Simulation summary

Ba2O8Pb3 (C2/m, #12) | r2SCAN with the gap of HSE06, with independent particles | extinction coefficient κ of the film at a wavelength of 193 nm: 0.53 | n_film(193 nm): 2.22
Ag2F6GaNa (P21/c, #14) | r2SCAN | elastic shear modulus: 22 GPa | tensile modulus: 58 GPa
Cr3Mg2S8Y(11-23) surface (R-3m, #166) | r2SCAN (remark: may be polar) | specific surface energy: 0.79 J m⁻²
InOF (Fddd), (011) surface | r2SCAN | specific surface energy: 0.89 J m⁻²
InO6Y3 (Ia-3, #206) | HSE06 | calculated energy gap: 3.99 eV [expt.: Y1.5In0.5O3 (alloy, Ia-3): band gap 4.7 eV (film, UV-vis transmission)]
HfN4Y4 (I4/m, #87) | r2SCAN | density: 6.93 g cm⁻³ | energy above the convex hull of competing phases: 82 meV per atom | E_coh per atom: 6.35 eV atom⁻¹ | electronic density of states at the Fermi level N(E_F): 0.41 per eV per atom
AuLi4Mg(10-10) surface (P6/mmm, #191) | r2SCAN | specific surface energy: 0.57 J m⁻²
Ti10Ga3As3 (P-62m) | r2SCAN | ρ_ph(300 K) along the best-conducting direction (r2SCAN, SOC-corrected where applicable): 44.23 micro-ohm cm
CuMg2V2O8 (P-1) | r2SCAN+U | heat of formation: -2.39 eV atom⁻¹
MnSi2Sm(170) surface (Cmcm, #63) | r2SCAN | specific surface energy: 1.35 J m⁻²
CLa5O4 (Immm, #71) | r2SCAN | density: 7.16 g cm⁻³ | energy above the convex hull of competing phases: 25 meV per atom | E_coh per atom: 6.38 eV atom⁻¹ | electronic density of states at the Fermi level N(E_F): 0.34 per eV per atom
ScNiH4 (Cmc21) | anisotropic Eliashberg theory in r2SCAN | anisotropic Eliashberg T_c (r2SCAN, with any spin-orbit correction): 0.3 K